First-principles data

- TiTl2F6 (space group P-3m1): PET-OMat-S (machine-learned potential) volume 17.4 Å³/atom
- PdWGe2 (space group P21): PET-OMat-S (machine-learned potential) volume 15.8 Å³/atom
- TiSiC2 (space group P3m1): DFT-PBE volume 11.8 Å³/atom
- PdNi (space group R-3m): DFT-PBE volume 13.3 Å³/atom
- AlGaBiInSb4 (space group Ama2): DFT-PBEsol volume 33.6 Å³/atom
- ReSn3S8 (space group P-6m2): PBE+D3(BJ) volume 20.6 Å³/atom
- WHfLi2Se6 (space group R3): DFT-PBE volume 22.5 Å³/atom
- AlSiGeTaO8 (space group I-4m2): DFT (LDA) volume 9.9 Å³/atom
- ferroelectric TaLiO3: MACE-MPA-0 (machine-learned potential) volume 10.9 Å³/atom; vs experiment: volume = 10.56 Å³/atom (diffraction)
- CoY2Ge2O8 (space group P1): PBE+U volume 12.2 Å³/atom
- Ni3SiC (space group Cmcm): DFT-PBE volume 10.2 Å³/atom
- S (space group P3121): LAK (remark: doubtful: it relaxed to a cell whose proportions differ from the given one's by over 8%) volume 26.3 Å³/atom; vs experiment: S (Fddd): volume = 25.78 Å³/atom (diffraction)
- Al2Ga3ScN6 (space group P3m1): PET-MAD-S 1.6+D3(BJ) (machine-learned potential) volume 11.4 Å³/atom
- NiCoSi4 (space group C2/m), -1.5% (001) biaxial strain: SevenNet-l3i5 (machine-learned potential) volume 12.9 Å³/atom
- Al2Sc4YN7 (space group I4mm), -1.6% (100) biaxial strain: SevenNet-l3i5 (machine-learned potential) volume 11.1 Å³/atom
- InCl3 (space group P21/c): rev-vdW-DF2 volume 28.7 Å³/atom